Q: What does HSE06 give for lithium potassium tungstate [#173]?
A: The volume is 18.1 Å³/atom.

Task: estimate the PBE result for PuSc2Ru [Cmmm].
Answer: largest atomic moment 4.84 μB, magnetisation 0.00 T, size of the spin polarisation at Fermi level 0.0 % and lead of parallel spins over the best other order -24 meV per magnetic atom

Q: What does r2SCAN+rVV10 give for gallium(I) bromide [#62]?
A: The formation energy is -0.52 eV/atom.

Q: What does r2SCAN+rVV10 give for Ca2NI [#194]?
A: The net magnetic moment is 0.00 μB/atom.

Q: What does r2SCAN give for CrV2LiH6 [#12]?
A: The density is 3.78 g/cm³, the cohesive energy is 3.02 eV/atom and the states at Fermi level is 0.139 per eV per atom.

Q: What does r2SCAN give for cerium carbonate fluoride [#189]?
A: The density is 4.98 g/cm³, the energy above competing phases is 23 meV/atom and the cohesive energy is 6.37 eV/atom.
In experiments on Ce(CO3)F (hexagonal, P-62c), the density is 5 g/cm³.

Task: estimate the vdW-DF3-opt2 result for rhenium sulfide selenide [#2].
Answer: volume 19.5 Å³/atom

Task: estimate the PBE result for B2 TmMg [Pm-3m].
Answer: shear modulus 22 GPa and Young's modulus 57 GPa

Task: estimate the r2SCAN result for ScCaAs2 [#166] (spin polarization neglected).
Answer: formation energy -1.31 eV/atom

Q: What does PBE give for BaPd(IO3)4 [P1]?
A: The net magnetic moment is 0.00 μB/atom.

Q: What does PBE give for cubic double perovskite TaScBa2O6?
A: The calculated band gap is 3.11 eV.
Experiment gives it a band gap of 4.66 eV (powder, diffuse reflectance).

Q: What does r2SCAN give for Al3GaZr3Hf2 [#193]?
A: The volume is 19.6 Å³/atom.

Q: What does PBE give for vacancy-ordered double perovskite potassium hexabromopalladate(IV)?
A: The volume is 32.4 Å³/atom.

Q: What does r2SCAN+U give for FeFrF4 [#189]?
A: The volume is 18.3 Å³/atom.

Task: estimate the r2SCAN result for Ba2LaCu2TaO8 [P4/mmm].
Answer: largest atomic moment 0.51 μB, magnetisation 0.00 T and lead of parallel spins over the best other order -73 meV per magnetic atom

Task: estimate the r2SCAN result for GdNiC2 [Cc].
Answer: shear modulus 96 GPa and Young's modulus 241 GPa

Task: estimate the HSE06 result for LaAl2(BO3)3 [P321].
Answer: calculated band gap 7.27 eV

Q: What does r2SCAN give for NiAs2O6 [#162]?
A: The formation energy is -1.31 eV/atom.

Q: What does r2SCAN+rVV10 give for Co3Li6I14 [#10]?
A: The largest atomic moment is 2.52 μB, the magnetisation is 0.00 T and the lead of parallel spins over the best other order is -15 meV per magnetic atom.

Task: estimate the r2SCAN+U result for U3NaO8 [#148].
Answer: largest atomic moment 0.87 μB, magnetisation 0.23 T and lead of parallel spins over the best other order 5 meV per magnetic atom

Task: estimate the PBE result for TlTmTe2 [R-3m].
Answer: formation energy -1.03 eV/atom

Q: What does r2SCAN give for α-boron suboxide?
A: The density is 2.62 g/cm³, the energy above competing phases is -41 meV/atom and the cohesive energy is 6.47 eV/atom.
Experimentally, it has a density of 2.601 g/cm³.

Task: estimate the PBE result for potassium nitrate [#113].
Answer: volume 15.4 Å³/atom
In the lab, KNO3 (R3m) shows a volume of 15.53 Å³/atom (298 K, diffraction).

Q: What does LAK give for AlScMg2Se5 [#156]?
A: The calculated band gap in LAK is 2.31 eV.

Q: What does r2SCAN give for PdCo2Nb [#139]?
A: The net magnetic moment is 0.00 μB/atom.

Task: estimate the r2SCAN+rVV10 result for NbSeBr3 [#15].
Answer: calculated band gap 1.01 eV

Q: What does PBEsol give for Sr2CuF6 [P21]?
A: The largest atomic moment is 0.65 μB, the magnetisation is 0.00 T and the lead of parallel spins over the best other order is -20 meV per magnetic atom.

Q: What does r2SCAN+rVV10 give for Hg2PCl2 [#12]?
A: The net magnetic moment is 0.00 μB/atom.

Task: estimate the r2SCAN result for MgFe2O4 [R3m].
Answer: calculated band gap 0.30 eV

Q: What does PBE give for SrNiSn3 [I4mm]?
A: The net magnetic moment is 0.00 μB/atom.

Q: What does r2SCAN give for InMnAs [#129]?
A: The density is 5.71 g/cm³, the cohesive energy is 3.05 eV/atom and the states at Fermi level is 0.20 per eV per atom.

Q: What does HSEsol give for BaSiB2Te6 [#1]?
A: The volume is 28.0 Å³/atom.